Computed values

compound, symmetry, theory, volume per atom [Å^3/atom], experiment
NiIrZnGa, R3m, r2SCAN meta-GGA, 12.8, -
K2Cu8S7, I-4m2, r2SCAN meta-GGA, 17.8, -
LiGdO2, Pnma, r2SCAN meta-GGA, 11.6, -
KCO2F (potassium monofluorocarbonate), Pna2_1, PBE0, 16.5, -
Ca2FeNbO6, R3, PBE+U, 12.9, -
Cs2KZrOF5, I4mm, r2SCAN meta-GGA, 20.1, -
AgBi2, I4/mcm, r2SCAN meta-GGA, 26.6, -
NbNF2, P4mm, HSE06 hybrid DFT, 17.1, -
RbNiBr3 (rubidium nickel tribromide), P6_3/mmc, r2SCAN meta-GGA, 29.3, volume = 28.40 Å³/atom (diffraction)
ScNi2Ga, P6_3/mmc, GGA-PBE, 14.7, ScNi2Ga (Fm-3m): volume = 13.67 Å³/atom (diffraction)
RbAgPSe3, C2/m, r2SCAN+rVV10, 27.7, -
MnScO3, R3m, r2SCAN+U+rVV10, 11.1, -